Simulation summary

compound; space group; system; method; remark; result; lab value
HfTiO4; I41/amd; -; PET-OMat-S (machine-learned potential); -; V/N 12.3 Å^3/atom; -
SnGe; Pmm2, no. 25; -; SevenNet-l3i5 (machine-learned potential); -; V/N 29.2 Å^3/atom; -
TiSi₃O₈; C2/m, no. 12; -; PBE0; -; calculated bandgap 4.26 eV; -
Hg₇SeSTe₅; Cm, no. 8; +0.75% isotropic strain within the (001) plane; Stillinger-Weber (force field); -; V/N 31.7 Å^3/atom; -
AgCuO; Cmme, no. 67; -; GGA-PBEsol; doubtful: the gap is so narrow that the bands may be inverted; electron band mass 0.73 m₀; -
HfMoWTiO₈; Pmmm, no. 47; +2% isotropic strain within the (100) plane; GGA-PBE; -; "lattice parameter along the a axis 2.954 Å; b lattice parameter 6.884 Å; unit-cell parameter c 7.054 Å; density ρ 7.340 g cm⁻³; average nearest-neighbor distance 2.026 Å; shortest bond length from Mo to its first coordination sphere 2.063 Å"; -
GeSi₉; R3m, no. 160; -2.25% isotropic strain within the (0001) plane; GFN1-xTB (tight binding); -; "elastic strain energy 13.13 meV per atom; direction-averaged in-plane stress σip (positive for tension) -4.351 GPa"; -
zinc-blende CuCl; F-43m; -2% uniaxial strain along [001]; RPBE; -; V/N 21.4 Å^3/atom; unstrained CuCl (F-43m): volume = 19.90 Å³/atom (diffraction)
B20 CoSi; P2₁3, no. 198; -; GGA-PBEsol; -; V/N 10.6 Å^3/atom; -
CdY₂S₄ thiospinel; -; -; GGA-PBEsol; -; directionally averaged hole effective mass (harmonic mean) 0.485 m₀; -
CuGaOSe; R3m; at 3 GPa; GGA-PBEsol; -; volume change -3.098 %; -
HgCd₃S₂Te₂; P3m1, no. 156; -; PET-OMat-S (machine-learned potential); -; lowest optical phonon frequency at Γ (imaginary shown as negative) 17.83 cm^-1; -
YSc₂InN₄; R-3m, no. 166; uniaxial strain ∥ [0001]: -3.6%; optB88-vdW; -; calculated bandgap 0.77 eV; -
NaMn₃Fe₂O₈; R3m, no. 160; -; PBE+U; -; maximum site-projected spin moment 4.300 Bohr magnetons; -
WCrO₆; Fm-3m, no. 225; lattice fixed to that of WMoO₆; GGA-PBE; -; "average nearest-neighbor distance 1.883 Å; average Cr-site bond length (6 nearest neighbors) 1.873 Å"; -
Cd₃ZnS₄; Cm, no. 8; uniaxial strain ∥ [100]: -2.4%; SCAN; -; calculated lowest direct band-gap energy E_dir 1.663 eV; -
Mg₂Zn₃O₅; R3m, no. 160; -; SevenNet-l3i5 (machine-learned potential); -; "GH 41.94 GPa; modulus of elasticity (Hill average) 113.2 GPa; C11 200.9 GPa; C12 96.12 GPa; C13 79.38 GPa; C33 216.8 GPa"; -
SnSiC₂; R3m, no. 160; -; PET-OMAD-S (machine-learned potential); -; C44 91.12 GPa; -
Cu₃GeO₄; Cm, no. 8; -; DFT-LDA; doubtful: it includes the strain energy of another functional's geometry; E_f -0.73 eV atom⁻¹; -
MnP-type NiSi; -; -; PET-MAD-S 1.6 (machine-learned potential); -; V/N 11.9 Å^3/atom; volume = 12.10 Å³/atom (diffraction)
FeZn13; C2/m; +4.5% shear strain between [100] and [010]; r²SCAN+rVV10; -; density of states N(E) averaged over approximately EF ± 0.4 eV 0.281 states/eV per atom; -
ZrW₂N₃; I4/mmm, no. 139; -; GGA-PBEsol; -; density of states N(E) averaged over approximately EF ± 0.2 eV 0.501 states/eV per atom; -
PdNiGe₂; P2₁/m, no. 11; +1% isotropic strain within the (001) plane; PET-MAD-S 1.6 (machine-learned potential); -; V/N 14.9 Å^3/atom; -
wurtzite ZnSe; P63mc; +2% biaxial strain in the (0001) plane; GGA-PBE; -; V/N 24.2 Å^3/atom; unstrained ZnSe (P63mc): volume = 22.39 Å³/atom (diffraction)
InBN₂; P-6m2, no. 187; -; r²SCAN+rVV10; -; V/N 11.7 Å^3/atom; -
ScVSiGe; Pmc2₁, no. 26; -2.4% isotropic strain within the (100) plane; GGA-PBEsol; -; "longest Sc–neighbour distance in the first coordination sphere 2.781 Å; (100) out-of-plane strain 2.165 %"; -
FeBr3; R-3; +2.4% biaxial strain in the (0001) plane; rVV10; -; "lattice parameter along the a axis 6.636 Å; unit-cell parameter c 17.63 Å; density ρ 4.379 g cm⁻³; average nearest-neighbor distance 2.480 Å; shortest bond length from Fe to its first coordination sphere 2.480 Å; longest Fe–neighbour distance in the first coordination sphere 2.701 Å"; "unstrained FeBr3 (hexagonal, R-3): density = 4.5 g/cm³; unstrained FeBr3 (α-TiCl3 type, R-3): a = 6.42, c = 18.4 Å (X-ray diffraction)"
LaCuOS; P4/nmm; +1.5% biaxial strain in the (110) plane; r²SCAN; -; electron band mass 0.36 m₀; -
Co3AlB2; P6422; -; GGA-PBE; -; "lattice parameter along the a axis 4.770 Å; unit-cell parameter c 8.704 Å"; -
AgCd2AlS4; Pmn21; +1% biaxial strain in the (001) plane; GGA-PBEsol; -; V/N 23.0 Å^3/atom; -
Ag₉InSnSb; P4mm, no. 99; uniaxial strain ∥ [110]: +0.8%; GGA-PBE; -; "lattice parameter along the a axis 4.248 Å; unit-cell parameter c 12.95 Å; density ρ 9.426 g cm⁻³; average nearest-neighbor distance 2.987 Å; shortest bond length from Ag to its first coordination sphere 2.987 Å; longest Ag–neighbour distance in the first coordination sphere 3.071 Å"; -
WSSe; -; nanosheet, in-plane strain: -1.2%, biaxial; GGA-PBE; doubtful; electron affinity 3.82 eV; -